Computed values

compound	symmetry	case	theory	remark	result	expt.
Al1 Hg3 La1	I4mm, no. 107	biaxial ε_∥ = -0.5%, (001) plane	v2-sregTM	-	density of states within about 0.2 eV of the Fermi level 0.419 states/eV per atom	-
Rh7 Ti1	Fm-3m, no. 225	-	DFT (r2SCAN)	-	lowest optical phonon at the zone centre (negative if imaginary) 117.9 cm⁻¹	-
Ti3Mo3N4	P4mm	-	PBEsol+DMFT	-	calculated band gap 0.00 eV	-
As4 Ba2 Mg2 Sr1	C2/m, no. 12	-	DFT (r2SCAN)	-	density 4.585 g/cm³; mean distance to the nearest neighbour 2.830 Å; lattice constant a 16.83 Å; lattice constant b 4.608 Å; lattice constant c 7.116 Å; β of the conventional cell 111.1 °	-
Ga3 Ge2 O14 Sb1 Sr3	P321, no. 150	-	DFT (r2SCAN)	-	volume 13.6 Å³ per atom	-
Au2 Cu1 Pd6 Zn3	Cmmm, no. 65	-	DFT (PBEsol)	-	density of states within about 0.4 eV of the Fermi level 0.295 states/eV per atom	-
germanium monohydride	P-3m1, no. 164	constrained to the SiH lattice	r²SCAN+rVV10	-	calculated smallest direct gap 1.984 eV	-
Pd5 Ti3	P4/mmm, no. 123	biaxial ε_∥ = +3%, (001) plane	PBEsol+DMFT	-	largest lasting moment of a d shell in the paramagnet 0.185 μB; largest instantaneous moment of a d shell 1.613 μB; mass enhancement of the quasiparticles 1.189	-
Ge2 Nb2 Ta1 Ti1	P4mm, no. 99	-	DFT (PBEsol)	without LO-TO splitting	highest zone-center phonon frequency 323 cm⁻¹	-
Re3 Ta1	P4/nmm, no. 129	-	DFT (r2SCAN)	-	density of states within about 0.2 eV of the Fermi level 0.690 states/eV per atom	-
Ga5 N1 P4	Imm2, no. 44	-	DFT (PBEsol)	-	shear modulus (Hill average) 57.34 GPa; Young's modulus (Hill average) 143.1 GPa; Poisson's ratio (Hill average) 0.248; Vickers hardness (empirical estimate) 8.658 GPa; longitudinal speed of sound in a polycrystal 6.186 km/s	-
Ir2 La1	Fd-3m, no. 227	-	optB88-vdW	-	density of states within about 0.2 eV of the Fermi level 0.567 states/eV per atom	-
Pt4 S4 Si1 Sn3	P1, no. 1	-	DFT (PBEsol)	doubtful	mean electronic relative permittivity 18.51; long-wavelength refractive index (mean over directions) 4.302	-
ordered Pd4Sn0.5Ge0.5	C2/m, no. 12	-	WC	-	density of states within about 0.2 eV of the Fermi level 0.466 states/eV per atom	-
Cu2 In1 Y2	Immm, no. 71	constrained to the Y2Ir2In lattice	hybrid DFT (HSE06)	-	calculated band gap 0.00 eV	-
Al2 As1 In2 P1 Sb2	Pmm2, no. 25	-	DFT (PBEsol)	-	formation energy -0.17 eV per atom	-
Zr4IrGa	I422	-	hybrid DFT (HSE06)	-	density of states within about 0.2 eV of the Fermi level 0.615 states/eV per atom	-
Cd1 S3 Sr2	Immm, no. 71	-	evGW0@r²SCAN	-	calculated smallest direct gap 3.552 eV	-
CaMgO2	Pmmn	+2.4% biaxial strain in the (001) plane, other dimensions held	r²SCAN+D3(BJ)-ATM	-	energy relative to the unstrained cell 13.06 meV/atom; mean in-plane stress, positive in tension 7.222 GPa	-
LaTaO4	Cmc21	-	DFT (PBEsol)	-	static dielectric constant 45.8	LaTaO4 (monoclinic P21/c): static permittivity = 21.2 (ceramic, 300 K, infrared reflectivity fit)
C2 Mo1 N4 Zr5	P-6m2, no. 187	-	DFT (PBEsol)	-	volume 11.7 Å³ per atom	-
Ba1 Ni2 Si1	Pmmn, no. 59	-	SOGGA	-	density of states within about 0.2 eV of the Fermi level 0.469 states/eV per atom	-
Pt1 Se6 Sn1 Ti1	P312, no. 149	-	rVV10	doubtful: it relaxed to a cell whose proportions differ from the given one's by over 8%; without LO-TO splitting	highest zone-center phonon frequency 212 cm⁻¹	-
Cd4 Hg1 S4 Te1	Imm2, no. 44	biaxial ε_∥ = +2%, (001) plane	hybrid DFT (HSE06)	-	calculated band gap 1.18 eV	-